First-principles data

According to PBEsol, VNb2Pt in P42/mmc has a formation energy of -0.4 eV per atom.
At the HISS level, M-type lutetium orthotantalate in C2/c (-0.5% uniaxial strain along [001]) shows a computed smallest direct gap of 6.715 eV.
At the optB88-vdW level, fct CoPt (+1% uniaxial strain along [001]) shows a magnetic moment of 1.1 μB per atom. Experiment gives unstrained CoPt (P4/mmm) a net moment of 1.2 μB/atom.
At the HSE06 level, BaAl2AuZn in I4mm shows a density of states within about 0.2 eV of the Fermi level of 0.440 states/eV per atom.
According to SevenNet-l3i5 (machine-learned potential), Rb2InAlS4 in P2/m has a formation energy of -1.0 eV per atom.
At the HSE06+BSE level, otavite (cadmium(II) carbonate) in R-3c (at 6 GPa) shows a binding energy of the lowest direct exciton of 1.025 eV and a refractive index at 589 nm with excitons of 1.913. Experimentally, CdCO3 (otavite, calcite type, R-3c) at ambient pressure has a refractive index of 1.612 (at 589 nm, along c).
At the QSGW level, CsRbSn2O3 in R-3m shows a computed smallest direct gap of 2.890 eV.
According to r2SCAN, ordered Ta0.6Nb0.4 in R-3m has a lowest optical phonon at the zone centre (negative if imaginary) of 104.5 cm⁻¹.
According to optB88-vdW, MgZrN2 in R-3m has a computed band gap of 1.1 eV.
According to r2SCAN+D4, ordered Mg0.2Cd0.8O in I-4 (-0.75% uniaxial strain along [001]) has a volume of 15 Å³ per atom.
At the PBEsol level, Ba2V2Se2OF2 in I4/mmm (-0.75% uniaxial strain along [100]) (remark: not the ground state; doubtful: two programs disagree under PBEsol) shows a magnetic moment of 0.0 μB per atom.
According to PBEsol+D3(BJ), K2TlBiI4Br2 in P1 (remark: doubtful: it relaxed to a cell whose proportions differ from the given one's by over 8%) has a computed smallest direct gap of 2.061 eV.